First-principles data

MoTi4C5 [P63/mmc] | DFT (r2SCAN) | fully quasi-harmonic mean linear thermal expansivity at room temperature computed with r2SCAN 5.7 10⁻⁶/K | degree of cancellation of the positive thermal expansivity contribution by negative-γ phonon modes at room temperature (r2SCAN meta-GGA) 0.00 %
BiBaSe3 [P212121] | DFT (r2SCAN) | modulus of rigidity (G) 16 GPa | elastic modulus (E) 41 GPa
NiScB2 [Pnma] | DFT (r2SCAN) | phonon-limited resistivity at room temperature along the most conductive direction (r2SCAN, with any spin-orbit correction) 16.83 μΩ·cm
La4ON2 [I4/mmm] | DFT (r2SCAN) | volume per atom 20.6 Å3/atom
Cs2O2Br [C2/m], (201) face | r2SCAN+rVV10 (remark: perhaps lowered by a distortion) | surface energy 0.24 J/m²
InRb2Ge4As7 [Cm], temperature: 300 | hybrid DFT (HSE06) | HSE06 κph(300 K) along the crystallographic c axis from the Peierls–Boltzmann equation 0.76 W/(m·K)
breathing pyrochlore Cr4InCuS8 | DFT (r2SCAN) | max. atomic moment 2.70 Bohr magnetons | net magnetization 0.00 T | E(lowest non-FM order) − E(FM) -3 meV per magnetic atom [experiment: ordered moment 2.54 μB (A-site ordered spinel (breathing pyrochlore), for Cr, 2 K, powder neutron diffraction)]
SnHf3 [I4/mmm] | r2SCAN, with independent particles | film extinction coefficient at 365 nm 2.63 | thin-film refractive index (n) at λ = 365 nm 2.45
Ag3PTe4 [Pmn21] | r2SCAN+rVV10 | enthalpy of formation 0.04 eV/atom
LaPd2Te2 [Pnma] | DFT (r2SCAN) | density ρ 8.15 g/cm³ | energy relative to competing phases 29 meV per atom | cohesive energy per atom 4.38 eV/atom | density of states at the Fermi level 0.32 per eV per atom
Co2Al9 [P21/c] | DFT (r2SCAN) | K0 116 GPa
V4CrLi3O8 [C2/m] | r2SCAN+U | max. atomic moment 2.42 Bohr magnetons | net magnetization 0.24 T | E(lowest non-FM order) − E(FM) -110 meV per magnetic atom
InNi2Sc2 [P4/mbm] | linear response in PBEsol | λe-ph 0.29
InPt2Pr2 [P4/mbm], (211) face | DFT (PBEsol) | E_vac − EF 3.42 eV
GeSb2O5 [Cmc21] | hybrid DFT (HSE06) | computed direct band gap 3.64 eV | computed energy gap including spin-orbit interaction 3.63 eV | density ρ 5.57 g/cm³ | energy relative to competing phases 64 meV per atom
Ti4Ni15O24 [P-3m1] | r2SCAN+U | K0 194 GPa
Ca3SnTe4 [R-3m], temperature: 300 | Boltzmann equation in r2SCAN | Tr(κL)/3 (r2SCAN, T = 300 K) 2.08 W/(m·K) | smallest principal value of the lattice thermal conductivity tensor at room temperature from the Boltzmann transport equation with r²SCAN 1.99 W/(m·K) | ratio of largest to smallest principal lattice thermal conductivity at room temperature from the phonon Boltzmann equation at the r²SCAN level 1.07 | mode-averaged phonon linewidth normalized by frequency at room temperature with the r2SCAN meta-GGA 2.6 % | Wigner coherence term as a fraction of the total lattice thermal conductivity at room temperature (r2SCAN, Boltzmann transport) 10.98 %
PbGe3Se4 [Pm] | a photodiode's simulation (drift-diffusion, with HSE06's gap and carriers and r2SCAN+rVV10's spectrum) (remark: for evenly absorbed light, since the calculation absorbs none) | photodiode 3 dB bandwidth 2.58 GHz | photocurrent density at saturation 955.4 A/cm²
LaSbS3 [P21/c] | HSE06+D3 | magnetic moment per atom 0.00 Bohr magnetons per atom
In2Sc6O [P4/mmm] | DFT (r2SCAN) | enthalpy of formation -1.06 eV/atom
cubic AlP, bands: hse06, direction: fastest, kelvin: 300, field: 100, length: 50, mass: 0.395 | ensemble Monte Carlo (on r2SCAN's valleys corrected by HSE06, with an input set by hand) (remark: with an input chosen by hand) | electron mobility parallel to the electric field (Monte Carlo) 400 cm²/Vs
Sn3HgSbAs [P21/m] | r2SCAN+rVV10 | magnetic moment per atom 0.00 Bohr magnetons per atom
Ba3SbO [Pm-3m] | Eliashberg theory (on r2SCAN's linear response, with PBEsol's spin-orbit correction) | λep⟨(ħω)²⟩ in r²SCAN, including any correction for spin–orbit coupling 73 meV² | α²F-weighted log-average phonon energy from r2SCAN, including any correction for SOC 9.6 meV
ZrMnPr2O6 [P21/c] | r2SCAN+U | r2SCAN+U BTE phonon MFP at 50% thermal conductivity accumulation at room temperature 38.0 nm | 4-phonon to total scattering rate ratio τ_4ph⁻¹/τ_tot⁻¹ for heat-carrying modes (phonon BTE, r2SCAN+U, 300 K) 9.0 %
Ag2HgGeTe2S2 [C2] | Boltzmann equation in r2SCAN | r2SCAN BTE mode-averaged phonon linewidth normalized by frequency at room temperature 10.40 %
GeF4 [I-43m] | r2SCAN+rVV10 | K0 14 GPa
Pr10Sb3Te3 [P-62m] | DFT (r2SCAN) | resistivity ρ at 300 K 41.8 μΩ·cm
ScCu2YTe4 [P2/m] | perturbation theory (r2SCAN) | ε∞ (AMSET input) 11.6
orthorhombic V2Mn3O8 | DFT (r2SCAN) | computed energy band gap 1.63 eV
Ni3CoFe [Cmcm] | DFT (r2SCAN) | enthalpy of formation -0.08 eV/atom
MnFe2Co3 [P4/mmm] | r2SCAN, for the best-conducting or the mean polarisation (remark: above a zero of ε1 at 0.99 eV that is too damped to count) | first plasmon energy Ep (best-conducting or mean polarisation) 9.00 eV
ZrTe5 [Cmcm] | DFT (r2SCAN) | majority-minus-minority spin polarisation of the current 0.00 % | minimum plasma frequency over all directions 0.15 eV | ħω_p (largest principal component) 0.94 eV | product of bulk resistivity and electron mean free path 459.8 10⁻¹⁶ Ω m² | best-axis ρλ product 291.4 10⁻¹⁶ Ω m² | RMS Fermi velocity vF,rms 4.33 10⁵ m/s